Computed values

r2SCAN gives ordered KLiCdSe1.5S0.5 (space group C2) a mass density of 3.838 g/cm3, an average nearest-neighbor distance ⟨dNN⟩ of 2.776 Å, a lattice parameter a of 6.018 Å, a cell length b of 14.00 Å, a c lattice constant of 6.019 Å and a lattice angle β of the conventional cell of 90.18 °.
r2SCAN predicts that HfN6Ti5 (space group P-3m1) has a mass density of 7.049 g/cm3, an average nearest-neighbor distance ⟨dNN⟩ of 2.136 Å, a lattice parameter a of 3.037 Å, a c lattice constant of 14.80 Å and a mean bond length between the Hf site and its 6 nearest neighbours of 2.206 Å.
r2SCAN predicts that Cu3Ge (copper germanide) (space group P6_3/mmc) has a mass density of 8.825 g/cm3, an average nearest-neighbor distance ⟨dNN⟩ of 2.569 Å, a lattice parameter a of 5.239 Å, a c lattice constant of 4.168 Å and a minimum Cu–neighbor distance d_min of 2.563 Å. In experiments on it, a = 4.169, c = 7.499 Å (D0_18, phase stable above 636 C).
r2SCAN gives AgAuBi2O4 (space group C2/m) a mass density of 9.011 g/cm3, an average nearest-neighbor distance ⟨dNN⟩ of 2.072 Å, a lattice parameter a of 12.27 Å, a cell length b of 3.544 Å, a c lattice constant of 6.745 Å and a lattice angle β of the conventional cell of 98.65 °.
r2SCAN gives LiPbSb (space group F-43m) a mass density of 5.846 g/cm3, an average nearest-neighbor distance ⟨dNN⟩ of 3.141 Å, a lattice parameter a of 7.254 Å and a mean bond length between the Pb site and its 4 nearest neighbours of 3.141 Å.
HSE06 gives Li2CN2 (space group R-3m) a mass density of 1.685 g/cm3, an average nearest-neighbor distance ⟨dNN⟩ of 1.540 Å, a lattice parameter a of 3.527 Å, a c lattice constant of 14.79 Å and a mean bond length between the Li site and its 6 nearest neighbours of 2.232 Å. As measured, Li2CN2 (tetragonal, I4/mmm) has a density of 1.51 g/cm³.
r2SCAN predicts that ordered Cs0.25K0.25Rb0.5MgP (space group I4mm) has a mass density of 2.884 g/cm3, an average nearest-neighbor distance ⟨dNN⟩ of 2.918 Å, a lattice parameter a of 6.352 Å, a c lattice constant of 16.10 Å and a mean bond length between the P site and its 4 nearest neighbours of 2.638 Å.
r²SCAN+D3(BJ) gives PtS4Se2Zr2 (space group P3m1) a mass density of 5.498 g/cm3, an average nearest-neighbor distance ⟨dNN⟩ of 2.535 Å, a lattice parameter a of 3.669 Å, a c lattice constant of 17.20 Å and a mean bond length between the Zr site and its 6 nearest neighbours of 2.589 Å.
r²SCAN+D3(BJ) gives FLiO3Se (space group C2/m) a mass density of 3.153 g/cm3, an average nearest-neighbor distance ⟨dNN⟩ of 1.676 Å, a lattice parameter a of 8.930 Å, a cell length b of 7.655 Å, a c lattice constant of 4.719 Å and a lattice angle β of the conventional cell of 93.16 °.
r2SCAN predicts that ordered Cs0.5K0.5CdAs0.5P0.5 (space group C2/m) has a mass density of 4.440 g/cm3, an average nearest-neighbor distance ⟨dNN⟩ of 2.946 Å, a lattice parameter a of 22.94 Å, a cell length b of 4.486 Å, a c lattice constant of 7.767 Å and a lattice angle β of the conventional cell of 109.8 °.
r2SCAN gives Ca2CuPd2 (space group Immm) a mass density of 5.766 g/cm3, an average nearest-neighbor distance ⟨dNN⟩ of 2.721 Å, a lattice parameter a of 4.267 Å, a cell length b of 5.608 Å, a c lattice constant of 8.583 Å and a mean bond length between the Cu site and its 4 nearest neighbours of 2.565 Å.
PBEsol gives GeMgNa2Te4 (space group I-4) a mass density of 4.046 g/cm3, an average nearest-neighbor distance ⟨dNN⟩ of 2.758 Å, a lattice parameter a of 7.487 Å, a c lattice constant of 9.567 Å and a mean bond length between the Na site and its 4 nearest neighbours of 3.187 Å.
r2SCAN predicts that Cs2Pb2S2Se2Sr (space group C2/m) has a mass density of 5.170 g/cm3, an average nearest-neighbor distance ⟨dNN⟩ of 2.931 Å, a cell length b of 4.255 Å, a c lattice constant of 8.840 Å, a lattice angle β of the conventional cell of 116.2 ° and a mean bond length between the Pb site and its 3 nearest neighbours of 2.760 Å.
r2SCAN gives Ge3Mg2 (space group Pnnm) a mass density of 4.270 g/cm3, an average nearest-neighbor distance ⟨dNN⟩ of 2.699 Å, a lattice parameter a of 5.648 Å, a cell length b of 7.514 Å, a c lattice constant of 4.884 Å and a d_avg (Ge site to first-shell neighbours) of 2.745 Å.
r2SCAN gives AlHgPSe (space group R3m) a mass density of 5.810 g/cm3, an average nearest-neighbor distance ⟨dNN⟩ of 2.415 Å, a lattice parameter a of 4.019 Å, a c lattice constant of 20.68 Å and a mean bond length between the Hg site and its 4 nearest neighbours of 2.635 Å.
HSE06 predicts that AlLuO8Ta2 (space group Imm2) has a mass density of 8.271 g/cm3, an average nearest-neighbor distance ⟨dNN⟩ of 1.967 Å, a lattice parameter a of 6.626 Å, a cell length b of 6.727 Å, a c lattice constant of 6.232 Å and a mean bond length between the Lu site and its 6 nearest neighbours of 2.170 Å.
r2SCAN gives Sc2O3 (scandium oxide) (space group C2/m) a mass density of 3.808 g/cm3, an average nearest-neighbor distance ⟨dNN⟩ of 2.032 Å, a lattice parameter a of 11.82 Å, a cell length b of 3.152 Å, a c lattice constant of 6.756 Å and a lattice angle β of the conventional cell of 107.2 °. In the lab, Sc2O3 (cubic, Ia-3) shows a density of 3.86 g/cm³ (293 K).
r2SCAN gives In2TaTi3 (space group P-3m1) a mass density of 8.400 g/cm3, an average nearest-neighbor distance ⟨dNN⟩ of 2.817 Å, a lattice parameter a of 4.677 Å, a c lattice constant of 5.783 Å and a mean bond length between the In site and its 11 nearest neighbours of 2.970 Å.
r2SCAN predicts that BaInSr2 (space group I4/mmm) has a mass density of 3.740 g/cm3, an average nearest-neighbor distance ⟨dNN⟩ of 3.737 Å, a lattice parameter a of 5.984 Å, a c lattice constant of 21.20 Å and a mean bond length between the In site and its 8 nearest neighbours of 3.578 Å.
r2SCAN predicts that AgTe2Y (space group P-42_1m) has a mass density of 6.266 g/cm3, an average nearest-neighbor distance ⟨dNN⟩ of 2.931 Å, a lattice parameter a of 7.164 Å, a c lattice constant of 4.668 Å and a mean bond length between the Te site and its 5 nearest neighbours of 3.007 Å. In experiments on AgTe2Y (P-421m), the density is 6.45 g/cm³ (tetragonal, AgGdTe2 type, X-ray) and a = 7.149, c = 4.593 Å (low-temperature tetragonal, powder XRD).
r2SCAN gives SrTiN2 (space group I-42d) a mass density of 4.359 g/cm3, an average nearest-neighbor distance ⟨dNN⟩ of 2.090 Å, a lattice parameter a of 5.610 Å, a c lattice constant of 7.916 Å and a mean bond length at the Sr site for 4-fold coordination of 2.587 Å.
r²SCAN+rVV10 predicts that GeMgSe2 (space group P6_3mc) has a mass density of 4.112 g/cm3, an average nearest-neighbor distance ⟨dNN⟩ of 2.583 Å, a lattice parameter a of 4.003 Å, a c lattice constant of 14.83 Å and a d_avg (Se site to first-shell neighbours) of 2.597 Å.
r2SCAN gives CoLi2S4Sn (space group I-42m) a mass density of 3.180 g/cm3, an average nearest-neighbor distance ⟨dNN⟩ of 2.346 Å, a lattice parameter a of 5.403 Å, a c lattice constant of 11.44 Å and a mean bond length between the Li site and its 4 nearest neighbours of 2.411 Å. Experimentally, CoLi2S4Sn (monoclinic, Pc) has a density of 3.139 g/cm³ (calculated from X-ray cell).
r2SCAN predicts that WCu6Sn (space group P4/mmm) has a mass density of 10.62 g/cm3, an average nearest-neighbor distance ⟨dNN⟩ of 2.568 Å, a lattice parameter a of 4.158 Å, a c lattice constant of 6.180 Å and a mean bond length between the Cu site and its 12 nearest neighbours of 2.707 Å.